DFT results

AgCuAl2Se4(100) surface [I-42m, tetragonal] (thickness t = 14.0 Å) was studied in PBEsol, where its electron affinity χ equals 5.07 eV.
Substitutional C on the P site in KPbP [P63mc, hexagonal] (12.5% C-doped) was studied in r²SCAN (remark: doubtful), where its largest local magnetic moment (spin contribution) equals 0.527 μ_B.
Within LDA, a free-standing 2D crystal of YBiO2I2 [P4mm, tetragonal] (1L) (remark: doubtful) is found to have an electron affinity χ of 4.58 eV.
Within MS1, Ag2Cr2SiS6(010) surface [C2/m, monoclinic] (thickness t = 15.4 Å) (remark: not the ground state) is found to have a total magnetic moment per atom of 0.55 μ_B/atom.
Within PBEsol+DMFT, Ir3RuO8 [Immm, orthorhombic] is found to have a largest paramagnetic-state d-shell local moment at long times of 0.285 μ_B, a largest instantaneous d-electron local moment of 1.425 μ_B and a mass enhancement m*/m of 1.119.
A neutral N-site vacancy (next to 4 Hf and 2 W) in HfW3N2 [P4mm, tetragonal] (simulation box of 24 atoms) was studied in PBEsol, where its DOS within ~0.4 eV of EF equals 0.420 states/eV per atom.
Within r2SCAN+rVV10, Ni4Si(110) surface [I4/m, tetragonal] (thickness t = 3.8 Å) (remark: doubtful: the average over energy may be far from the value at the Fermi level itself, and can even change the other way) is found to have a DOS within ~0.2 eV of EF of 1.909 states/eV per atom.
CrIr [P-6m2] was studied in HSEsol, where its DOS within ~0.4 eV of EF equals 0.648 states/eV per atom.
Co3Cu4Al [P3m1, trigonal] was studied in LDA, where its DOS within ~0.4 eV of EF equals 0.739 states/eV per atom, its spin polarization near the Fermi level equals -46.77 % and its largest local magnetic moment (spin contribution) equals 1.562 μ_B.
CuTiGe [P63mc, hexagonal] was studied in PBEsol, where its wavenumber of the lowest-lying optical phonon at the Brillouin zone centre (negative if imaginary) equals 98.99 1/cm.
Within r2SCAN+D3(BJ), Ge substituting for In (site 1 of 2) in In3Te4 [R-3m] (1 in 12) is found to have a ΔE_sub of 0.91 eV.
Within PBEsol, Ni substituting for Ag in PtAgCu2 [P4/mmm] (1 in 8) is found to have a DOS within ~0.4 eV of EF of 0.505 states/eV per atom.
Within sX-LDA, a free-standing 2D crystal of platinum disulfide (PtS2) [P63mc, hexagonal] (1L) is found to have a calculated band gap of 2.13 eV. In experiments on PtS2 (P-3m1), the optical gap is 1.6 eV (nanostructure, 1 layer).
The (100) surface of FrAgF5 [C2/m] (8.9 Å film) was studied in r²SCAN, where its E_surf equals 0.11 J m⁻².
A neutral Pd vacancy in Cs2PdAuO4 [Amm2] (32-atom cell) was studied in r²SCAN, where its DOS within ~0.4 eV of EF equals 0.670 states/eV per atom.
Within optB86b-vdW, a neutral native Ge interstitial in SnGeSi4 [P-3m1, trigonal] (36-atom host supercell, chemical potentials taken from the elemental phases) (remark: doubtful: it includes the strain energy of another functional's geometry) is found to have a formation energy of 2.71 eV.